At the DFT (r2SCAN) level, SrTiPb2O6 (space group P4mm) shows a heat of formation of -2.24 eV/atom. According to GW (G0W0@PBE), naquite (FeSi) (under 4 GPa pressure) has a calculated smallest direct gap of 0.294 eV. Experimentally, FeSi (P213) at ambient pressure has a smallest direct gap of 0.08 eV (single crystal, 4.2 K, infrared reflectivity and THz spectroscopy). At the DFT (LDA) level, MgAu2Ga (space group Fm-3m) (+2.4% biaxial strain in (001), no Poisson relaxation) shows a DOS within ~0.2 eV of EF of 0.316 states/eV per atom and an average Fermi velocity of 9.782 10⁵ m/s. According to DFT-PBEsol, Cs2LiYI6 (space group Fm-3m) (uniaxial [110] strain of +2%) (remark: doubtful) has a directionally averaged hole effective mass (harmonic mean) of 0.842 m0. According to SCAN, Ta2NbC3 (space group I4/mmm) has a DOS within ~0.4 eV of EF of 0.290 states/eV per atom. According to DFT (LDA), HgMn3Se3Te (space group P3m1) (spins alternating (11-20) planes) has a largest atomic spin magnetic moment of 4.596 μB. At the TASK level, ZrPtS4 (space group P2/m) (uniaxial [001] strain of +0.5%) (remark: doubtful) shows a directionally averaged hole effective mass (harmonic mean) of 1.027 m0. According to MACE-MPA-0 (machine-learned potential), rhombohedral AgBiSe2 (space group R-3m) (at 3 GPa) has a volume per atom of 24.1 A^3/atom. In experiments on AgBiSe2 (R-3m) at ambient pressure, the volume is 24.77 Å³/atom (diffraction).